Calculated properties

PBE0 gives cubic gallium antimonide a computed electronic band gap of 1.34 eV. When it is measured, the band gap is 0.68 eV (zinc-blende, direct).

LDA gives YAB (yttrium aluminum borate) [R32] a volume per atom of 8.7 Å³/atom. When it is measured, the volume is 9.03 Å³/atom (diffraction).

GGA-PBEsol predicts that InSb₂S₄Cl [C2/m] has a computed lowest direct bandgap of 1.51 eV. When it is measured, the band gap is 1.8 eV (UV-vis diffuse reflectance).

BEEF-vdW gives cubic perovskite strontium germanate a lattice parameter along the a axis of 3.864 Å.

DD-r2SCANH with spin-orbit coupling gives Cs2AgBiBr6 [Fm-3m] (on the r2SCAN+rVV10 structure) a computed lowest direct bandgap of 3.01 eV. As measured, Cs2AgBiBr6 (Fm-3m) has a smallest direct gap of 2.5 eV (film, optical absorption).

r2SCAN+D3 predicts that Ag₂MoO₄ (silver(I) molybdate) [Fd3̄m] (remark: D3 may have made this false) has a lattice parameter along the a axis of 9.248 Å. Experiment gives it a = 9.28 Å (H1_1 (spinel type), diffraction).

PBE+D3 gives Ru2TiSi [Fm-3m] a volume per atom of 13.1 Å³/atom.

r2SCAN0 gives α-copper indium diselenide a computed lowest direct bandgap of 1.76 eV. In experiments on CuInSe2 (I-42d), the band gap is 1.04 eV (chalcopyrite, single crystal, 300 K, spectroscopic ellipsometry).

HSE06+D3 predicts that defect stannite In₂HgTe₄ has an elastic constant C33 of 46.1 GPa, an elastic constant C44 of 22.7 GPa and an elastic constant C66 of 29.7 GPa. In the lab, it shows a C33 of 44.7 GPa (defect stannite, single crystal, 77 K or room temperature, ultrasonic pulse superposition), a C44 of 21.4 GPa (defect stannite, single crystal, 77 K or room temperature, ultrasonic pulse superposition) and a C66 of 24.1 GPa (defect stannite, single crystal, 77 K, ultrasonic).

GGA-PBEsol predicts that orthorhombic dicalcium germanide has a lattice parameter along the a axis of 7.522 Å, a b of 4.802 Å and a length of lattice vector c of 8.960 Å. In the lab, Ca2Ge (Pnma) shows a = 7.734, b = 4.834, c = 9.069 Å (diffraction, on the paper's own axes).

LDA predicts that melonite (nickel ditelluride) has a Ni spin magnetic moment ms of 0.00 μ_B.

revPBE predicts that A15 V3Ga [Pm-3n] has a volume per atom of 13.9 Å³/atom.

HSE06+D3 gives layered LCO [R3̄m] a volume per atom of 7.6 Å³/atom. In experiments on it, the volume is 8.04 Å³/atom (298 K, diffraction).

B3LYP gives tarapacaite (potassium chromate(VI)) (remark: without LO-TO splitting) an ω_max(Γ) of 967 cm⁻¹.

QSGW gives Rb2CuVS4 [Fddd] (on the r2SCAN+rVV10 structure) a computed electronic band gap of 2.83 eV.

r2SCAN+D4 gives Ni4B3 [Pnma] a lattice parameter along the a axis of 11.794 Å, a b of 2.972 Å and a length of lattice vector c of 6.490 Å. Experiment gives it a = 11.954, b = 2.982, c = 6.568 Å (diffraction, on the paper's own axes).

r2SCANh predicts that NiSO₄ (nickel(II) sulfate) [Cmcm] has a computed lowest direct bandgap of 4.67 eV.

PBE+D3 predicts that CeOs4P12 [Im-3] has a lattice parameter along the a axis of 8.040 Å. When CeOs4P12 (Im-3) is measured, a = 8.063 Å (X-ray diffraction).

LDA predicts that Sc5Ge3 [P63/mcm] has a volume per atom of 18.9 Å³/atom.

HSE gives skutterudite Ru₄CeP₁₂ a computed electronic band gap of 0.35 eV. When it is measured, the optical gap is 0.2 eV (filled skutterudite, optical).

HSE gives claudetite (arsenic(III) oxide) [P2₁/c] a formation energy of -1.20 eV per atom. Measurements on it find a formation enthalpy of -655.88 kJ/mol (claudetite, 298 K).

PBE0 predicts that ZrS₃ (zirconium trisulfide) [P2₁/m] has a highest vibrational frequency at Γ including longitudinal-transverse optical splitting of 562 cm⁻¹.

r²SCAN gives RbYTe₂O₆ [Pnma] a formation energy of -2.04 eV per atom.

GGA-PBEsol predicts that FeOCl (ferric oxychloride) [Pmmn] has a volume per atom of 16.4 Å³/atom. Experimentally, FeOCl (Pmmn) has a volume of 16.47 Å³/atom (diffraction).

r2SCAN+D4 predicts that cubic magnesium silicide has an isotropic shear modulus of 52.2 GPa, a polycrystalline elastic modulus E of 121 GPa, an aggregate Poisson's ratio of 0.161, an elastic constant C11 of 130 GPa, an elastic constant C12 of 24.0 GPa and an elastic constant C13 of 24.0 GPa. When it is measured, the shear modulus is 47.6 GPa (Voigt average from measured stiffnesses), the Young's modulus is 120 GPa (antifluorite), the Poisson's ratio is 0.18, the C11 is 121 GPa (single crystal, 298 K, adiabatic) and the C12 is 22 GPa.

CAM-B3LYP predicts that CsCl-type cesium iodide [Pm3̄m] (using the r2SCAN-rVV10 relaxed structure) has a computed electronic band gap of 7.74 eV. Experiment gives it a band gap of 6.2 eV.

HSE gives C15 Bi₂Rb a lattice parameter along the a axis of 9.634 Å. When it is measured, a = 9.609 Å (C15).

r²SCAN predicts that wurtz-kesterite SnZnLi₂Se₄ has a volume per atom of 24.9 Å³/atom. In the lab, it shows a volume of 24.45 Å³/atom (296 K, diffraction).

HSE06+D3 predicts that NiO (nickel(II) oxide) [Fm3̄m] (remark: D3 may have made this false; of the electrons alone, at long wavelengths) has an optical index n of 2.26 and an optical birefringence of 0.000. In experiments on it, the refractive index is 2.37 (293 K) and the size of the birefringence is 0.003 (at 590 nm, thin layer, single antiferromagnetic domain below Néel temperature, optic axis [111], approximate).

HSE predicts that Ba₂YCu₄O₈ (Y-124) [Cmmm] has a Cu spin magnetic moment ms of 0.68 μ_B.

PBE0 gives USi₂ (uranium disilicide) [I4₁/amd] a volume per atom of 18.9 Å³/atom. Measurements on it find a volume of 18.14 Å³/atom (diffraction).

SCAN predicts that AuCu3-type In₃Tm has a formation energy of -0.52 eV per atom.